At the r2SCAN+rVV10 level, BiOS (Cmce) shows a volume of 18 Å3/atom. According to HSE, zircon-type praseodymium orthovanadate has a volume of 15 Å3/atom. According to r²SCAN, Ca2Fe2TaN5 (C2/m) has a volume of 12 Å3/atom. According to r2SCAN+rVV10, Sn2GeO6 (P212121) has a volume of 11 Å3/atom. According to r²SCAN, Ag₂HfIrO₅ (P2₁) has a volume of 13 Å3/atom. At the r2SCAN+U level, copper(II) molybdate (Cmcm) shows a volume of 13 Å3/atom. Experiment gives CuMoO4 (P-1) a volume of 12.68 Å³/atom (diffraction). According to GGA-PBEsol, NbVN₂ (P6₃/mmc) has a volume of 10 Å3/atom. At the r2SCAN+rVV10 level, Ta₂Ni₇Se (P4/nmm) shows a volume of 13 Å3/atom. According to r2SCAN+rVV10, AuF₄ (Fdd2) has a volume of 13 Å3/atom. According to r2SCAN+rVV10, La₂CoSb₃ (P4/nmm) has a volume of 28 Å3/atom. At the r²SCAN level, Mo5N4 (Cm) shows a volume of 11 Å3/atom. According to r2SCAN+rVV10, CuPdTe₃ (P2₁/m) has a volume of 25 Å3/atom. According to r²SCAN, Nb8Fe7IrSb8 (Imm2) has a volume of 18 Å3/atom. At the r²SCAN level, Al2ZrO5 (P-1) shows a volume of 12 Å3/atom. According to r²SCAN, Zr₂GeO₂ (P-1) has a volume of 15 Å3/atom. At the r²SCAN level, Sc₂Ti₂N₃ (C2/m) shows a volume of 12 Å3/atom. At the r²SCAN level, Y₄O₅ (P-1) shows a volume of 17 Å3/atom. According to r2SCAN+rVV10, Tl2Se (P63/mmc) has a volume of 33 Å3/atom. At the r²SCAN level, Th₃Co₁₃B₂ (P6/mmm) shows a volume of 13 Å3/atom. At the r²SCAN level, Al₃TiO₆ (R32) shows a volume of 9 Å3/atom. According to r²SCAN, K₆CdP₂Te (R-3m) has a volume of 39 Å3/atom. According to r²SCAN, Pt₂NiIn (P4/mmm) has a volume of 15 Å3/atom. At the r²SCAN level, FeGa (P4/mmm) shows a volume of 13 Å3/atom. In the lab, FeGa (R-3m) shows a volume of 13.33 Å³/atom (diffraction). According to r2SCAN+U, V₂NF₃ (P4/mmm) has a volume of 11 Å3/atom. According to GGA-PBEsol, Ta₃Ru₄Ge (Im-3m) has a volume of 15 Å3/atom. According to r²SCAN, Ca₂PdZrO₆ (P2₁/m) has a volume of 12 Å3/atom. At the GGA-PBEsol level, YFeCuGe₂ (P2₁/m) shows a volume of 16 Å3/atom. According to r2SCAN+U+rVV10, Bi₃NiO₆ (P-1) has a volume of 15 Å3/atom. According to r2SCAN+rVV10, Er₂TiS₅ (I4/mmm) has a volume of 19 Å3/atom. According to r²SCAN, Os₂HfGe (Fm-3m) has a volume of 15 Å3/atom. According to r²SCAN, cubic vanadium mononitride has a volume of 9 Å3/atom. Measurements on it find a volume of 8.77 Å³/atom (diffraction). According to r²SCAN, TiRh₄Al₃ (P4/mmm) has a volume of 14 Å3/atom.